DFT results

Formula & Space group & Functional & Result & expt. \\
\hline
MgTi3N & Cmcm & r2SCAN & magnitude of e²qQ/h at the N site 0.419 MHz; N NQR frequency ν_NQR (highest line) 0.343 MHz & - \\
tetragonal Ru2Si2Yb & I4/mmm, No. 139 & r2SCAN & magnitude of m_s(Yb) with SOC 0.24 μB & - \\
tetragonal CrInTi2 & P4/mmm, No. 123 & r2SCAN & highest spin moment in any atom-centred sphere 1.10 μB & - \\
spodiosite-type AsCa2ClO4 & - & r2SCAN & elastic shear modulus 40.0 GPa; Young's modulus 99.4 GPa; Poisson's ratio σ 0.24; ρ_calc 3.42 g cm⁻³; bulk modulus 62.8 GPa; A_U 0.30 & density 3.41 g/cm³ (spodiosite type, orthorhombic, X-ray) \\
ZrO2 & P4/nbm & r2SCAN + SOC & valence-band spin splitting 0.00 meV; spin-splitting parameter α of the valence band 0.00 eV Å; conduction-band spin splitting 0.00 meV; spin-splitting parameter α of the conduction band 0.00 eV Å & - \\
tetragonal FeRh2V & P4/mmm, No. 123 & r2SCAN & total magnetic moment per atom 0.59 Bohr magnetons per atom & - \\
monoclinic FeMg2O3 & Cm, No. 8 & r2SCAN+U & K/G 1.60; speed of longitudinal sound waves 8.43 km/s; speed of sound (transverse waves) 4.92 km/s; mean sound velocity v_m 5.46 km/s; Debye temperature 765 K; κ_L,min 2.2 W/(m·K) & - \\
natrotantite (Na2O11Ta4) & - & r2SCAN & calculated minimum direct band gap with spin-orbit coupling 4.06 eV & smallest direct gap 4.5 eV (powder, UV-vis diffuse reflectance) \\
monoclinic HgMoO4 & C2/c, No. 15 & r2SCAN & hole eff. mass (19° from [101]) 0.86 m_0; hole effective mass along the b axis 2.8 m_0; hole eff. mass (24° from [10−1]) 3.1 m_0 & - \\
cubic N2O6Sr & Pa-3, No. 205 & r2SCAN & CBM effective mass 19.00 m_0 & - \\
Sc2GeTe & R-3m & r2SCAN & density of states at the Fermi level with spin-orbit coupling 0.13 per eV per atom & - \\
Ba3PuRe2N8 & P-3m1 & r2SCAN & first-neighbor distance r(Re–N) 1.75 Å; first-neighbor distance r(Pu–N) 2.30 Å; first-neighbor distance r(Ba–N) 2.58 Å & - \\
Cs2PuI6 & Fm-3m & r2SCAN+rVV10 & E_form -1.47 eV/atom & - \\
Sc3Al & P63/mmc & r2SCAN & imaginary dielectric function ε_2 (interband only) at 3 eV 12; imaginary dielectric function ε_2 (interband only) at 5 eV 5.9 & - \\
monoclinic HN3Pa2 & C2/m, No. 12 & r2SCAN & electron DOS effective mass 8.3 m_0; conduction band effective density of states N_c at room temperature 6e+20 per cm³; energy distance from the lowest conduction band to the next 0.17 eV; hole effective mass m_p* 1.1 m_0; density of states effective mass of holes 2.0 m_0; N_v at room temperature 7e+19 per cm³ & - \\
tetragonal AsTeU & P4/nmm, No. 129 & r2SCAN+rVV10 & density of states at the Fermi level with spin-orbit coupling 0.71 per eV per atom & - \\